bcc magnesium
functional: DFT (LDA)
volume: 21.4 Å³ per atom
experimental value: Mg (P63/mmc): volume = 23.24 Å³/atom (diffraction)

α-cesium chloride [Pm-3m, #221], at 2 GPa
functional: HSE06@PBE
calculated band gap: 6.51 eV
experimental value: CsCl (CsCl type, Pm-3m) at ambient pressure: band gap = 8.3 eV (mostly low-temperature values)

Hf2Zr2CN3 [R-3m]
functional: DFT (PBE)
volume: 12.2 Å³ per atom

SbCrO3 [P4mm, #99], at 6 GPa
functional: DFT (PBEsol)
lattice constant a: 3.759 Å
lattice constant c: 3.939 Å
density: 6.617 g/cm³
mean distance to the nearest neighbour: 1.961 Å
mean distance from the Sb site to its 4 nearest neighbours: 2.268 Å

SnSb2Te4 [I-4m2]
functional: DFT (PBEsol)
formation energy: -0.07 eV per atom
experimental value: SnSb2Te4 (R-3m): formation enthalpy = -140.4 kJ/mol (298 K, EMF)

SrCaTiSnO6 [I-4], -1.5% biaxial strain in the (100) plane, other dimensions held
functional: DFT (PBE)
mean distance to the nearest neighbour: 2.071 Å
shortest distance from Sr to its first shell of neighbours: 2.563 Å
longest distance from Sr to its first shell of neighbours: 3.068 Å

ordered SrHf0.5Ti0.5O3 [I4/m, #87]
functional: LDA+U
mean electron effective mass: 0.75 electron masses

beta-potassium carbonate
functional: DFT (PBE)
volume: 16.5 Å³ per atom
experimental value: K2CO3 (P21/c): volume = 15.66 Å³/atom (diffraction)

SrCu2As2 [P-3m1, #164]
functional: PET-OMAD-S (machine-learned potential)
formation energy: -0.41 eV per atom

K2PtC2 [P-3m1, #164], +1.8% shear strain between [11-20] and [1-100]
functional: DFT (PBE)
energy relative to the unstrained cell: 0.274 meV/atom
shear stress: 0.198 GPa

CoSb6Te2 [P-62m, #189], at 2 GPa
functional: DFT (LDA)
volume: 24.3 Å³ per atom

SnGe13 [Cm], -2% biaxial strain in the (010) plane
functional: DFT (LDA)
energy relative to the unstrained cell: 9.550 meV/atom
mean in-plane stress, positive in tension: -3.479 GPa